Computed values

DFT-PBEsol gives a silver dopant on a nickel site (Ag_Ni) (11-fold site) in Ni5Si2 in P2/m, monoclinic (1 in every 20 substituted) a density of states within about 0.4 eV of the Fermi level of 0.563 states/eV per atom. r2SCAN-L predicts that HfNi2Si2 in I4/mmm has a density of states within about 0.4 eV of the Fermi level of 0.557 states/eV per atom. DFT-HSE06 gives a neutral selenium-site vacancy (V_Se) (site 3 of 4) in WTiMo2Se8 in Imm2, orthorhombic (supercell size: 24 atoms) a density of states within about 0.4 eV of the Fermi level of 0.203 states/eV per atom. DFT-PBEsol predicts that CaCuPtGe2 in I-4m2 has a density of states within about 0.4 eV of the Fermi level of 0.442 states/eV per atom. vdW-DF3-opt1 gives Be substituting for Co in C15 NbCo2 in Fd-3m (1 in 16) a density of states within about 0.4 eV of the Fermi level of 1.433 states/eV per atom. AM05 predicts that Ba2SrInO in P4/mmm, tetragonal has a density of states within about 0.4 eV of the Fermi level of 0.654 states/eV per atom. DFT-r2SCAN gives a germanium dopant on a gallium site (Ge_Ga) (next to 1 Ga and 3 Pt) in Y3PtGa3 in P-1, triclinic (1 in every 12 substituted) a density of states within about 0.4 eV of the Fermi level of 0.543 states/eV per atom. HISS gives a neutral copper-site vacancy (V_Cu) (site 2 of 2) in SrCu in Pnma, orthorhombic (supercell size: 32 atoms) a density of states within about 0.4 eV of the Fermi level of 0.485 states/eV per atom. vdW-DF-cx predicts that a neutral gallium-site vacancy (V_Ga) (site 3 of 5) in Ba2Ga7Sn in P-4m2, tetragonal (supercell size: 30 atoms) has a density of states within about 0.4 eV of the Fermi level of 0.325 states/eV per atom. SCAN gives Hf2TiRu in P4/mmm, tetragonal a density of states within about 0.4 eV of the Fermi level of 1.075 states/eV per atom. DFT-r2SCAN gives Fe2Co3Al in P2/m, monoclinic a density of states within about 0.4 eV of the Fermi level of 0.247 states/eV per atom, a spin polarisation near the Fermi level of 36.12 % and a largest spin moment on one atom of 2.977 μB. DFT-PBEsol gives Ti5Co6Ni in Immm a density of states within about 0.4 eV of the Fermi level of 0.804 states/eV per atom, a shear modulus (Hill average) of 69.53 GPa, a Young's modulus (Hill average) of 187.5 GPa, a Poisson's ratio (Hill average) of 0.348, a longitudinal speed of sound in a polycrystal of 6.330 km/s and a transverse speed of sound in a polycrystal of 3.054 km/s. DFT-HSE06 predicts that an iridium dopant on a tungsten site (Ir_W) in WAl5 in P6322, hexagonal (1 in every 8 substituted) has a density of states within about 0.4 eV of the Fermi level of 0.179 states/eV per atom. WC predicts that a neutral Sb-on-Ni antisite (5-fold site) in Sr2PtNi3Sb4 in P-4m2 (30-atom cell) has a density of states within about 0.4 eV of the Fermi level of 0.480 states/eV per atom. r2SCAN+rVV10 predicts that a neutral titanium-site vacancy (V_Ti) (14-fold site) in Ti3Fe in Cmcm, orthorhombic (supercell size: 24 atoms) has a density of states within about 0.4 eV of the Fermi level of 1.172 states/eV per atom. optB88-vdW predicts that Sr2RuCuO6 in R3, rhombohedral has a density of states within about 0.4 eV of the Fermi level of 0.553 states/eV per atom, a spin polarisation near the Fermi level of 40.03 % and a largest spin moment on one atom of 0.958 μB. DFT (LDA) predicts that a neutral O vacancy in MgYSc2O in P4/mmm (30-atom cell) has a density of states within about 0.4 eV of the Fermi level of 0.899 states/eV per atom. DFT-r2SCAN predicts that a rhenium dopant on a silicon site (Re_Si) in Co2HfSi2 in I4/mmm, tetragonal (1 in every 10 substituted) has a density of states within about 0.4 eV of the Fermi level of 0.561 states/eV per atom. optB88-vdW predicts that LaRhPdGa2 in I-4m2, tetragonal has a density of states within about 0.4 eV of the Fermi level of 0.648 states/eV per atom. HISS predicts that In2Al in Fddd (remark: doubtful) has a density of states within about 0.4 eV of the Fermi level of 0.342 states/eV per atom. DFT-PBEsol gives a neutral iron-site vacancy (V_Fe) in RbFe2Te3 in Cmcm, orthorhombic (supercell size: 24 atoms) a density of states within about 0.4 eV of the Fermi level of 0.583 states/eV per atom, a spin polarisation near the Fermi level of 7.42 %, a net spin moment of the cell of 3.837 μB and a largest spin moment on one atom of 2.489 μB. DFT-PBEsol predicts that VMn2Ga in Fm-3m, cubic (remark: doubtful) has a density of states within about 0.4 eV of the Fermi level of 0.701 states/eV per atom, a spin polarisation near the Fermi level of -72.76 % and a largest spin moment on one atom of 1.320 μB. Experimentally, it has an ordered moment of -1.28 μB (for Mn, 295 K, neutron diffraction at room temperature). DFT-PBEsol predicts that a titanium dopant on a tantalum site (Ti_Ta) in Ta2NbN3 in P63/mmc, hexagonal (1 in every 16 substituted) has a density of states within about 0.4 eV of the Fermi level of 0.290 states/eV per atom. DFT-r2SCAN gives an iron dopant on a cobalt site (Fe_Co) in YCoAl5 in P4/mmm, tetragonal (doped with 25% iron) a density of states within about 0.4 eV of the Fermi level of 0.302 states/eV per atom. DFT-PBEsol gives an aluminum dopant on a germanium site (Al_Ge) (site 1 of 2) in ordered Y4Ge2.5Sn0.5 in I-4, tetragonal (doped with 10% aluminum) a density of states within about 0.4 eV of the Fermi level of 0.469 states/eV per atom. r2SCAN+rVV10 gives a neutral tellurium-on-tungsten antisite (Te_W) (next to 6 Se) in TaWSe3Te in P3m1, trigonal (supercell size: 36 atoms) (remark: doubtful: the cells may differ in a second way, such as a distortion that only some of them made, so their differences needn't come from the stated change) a density of states within about 0.4 eV of the Fermi level of 0.398 states/eV per atom. DFT-PBEsol predicts that a neutral lanthanum-site vacancy (V_La) (next to 3 P and 3 S) in La8P4S3 in C2/m, monoclinic (supercell size: 30 atoms) has a density of states within about 0.4 eV of the Fermi level of 0.552 states/eV per atom. r2SCAN+SOC gives NbRhPtZn in I-4m2, tetragonal a density of states within about 0.4 eV of the Fermi level of 0.442 states/eV per atom. DFT-HSE06 gives a neutral silicon-site vacancy (V_Si) (next to 5 Fe, 2 Ir and 6 Si) in Fe3IrSi4 in R3, rhombohedral (supercell size: 32 atoms) a density of states within about 0.4 eV of the Fermi level of 0.167 states/eV per atom, a spin polarisation near the Fermi level of 11.45 %, a net spin moment of the cell of 20.01 μB and a largest spin moment on one atom of 2.449 μB. DFT-r2SCAN gives MgPt5As in P4/mmm a density of states within about 0.4 eV of the Fermi level of 0.409 states/eV per atom. DFT-PBEsol predicts that a silver dopant on a thallium site (Ag_Tl) in Li5Tl2 in R-3m, rhombohedral (1 in every 8 substituted) has a density of states within about 0.4 eV of the Fermi level of 0.347 states/eV per atom. optPBE-vdW gives In3Te4 in R-3m, rhombohedral a density of states within about 0.4 eV of the Fermi level of 0.300 states/eV per atom.